Calculated properties

In8P7As (Fmm2) by DFT-HSE06 -> computed energy gap 1.24 eV
Ag2InGaSe4 (P-3m1) by r2SCAN+D4 -> computed energy gap 0.36 eV; vs lab value: AgGa0.5In0.5Se2 (alloy, I-42d): band gap = 1.4 eV (optical transmission edge)
χ-Co3W, +1.6% equibiaxial strain in (10-10) by DFT-HSE06 -> computed energy gap 0.00 eV
Cu2EuBaSe2F2 (No. 99), -2% equibiaxial strain in (001) by DFT-HSE06 -> computed energy gap 1.97 eV
Cd3Sn2Se2Te3 (C2/m), +1.5% biaxial strain in the (001) plane by DFT-PBEsol -> computed energy gap 0.00 eV
Ni3La2 (No. 64) by MS2 -> computed energy gap 0.00 eV
BaReF6 (R-3) by vdW-DF -> computed energy gap 1.70 eV
FeIr3 (Pm-3m), -1.6% uniaxial strain along [001] by DFT-PBEsol -> computed energy gap 0.00 eV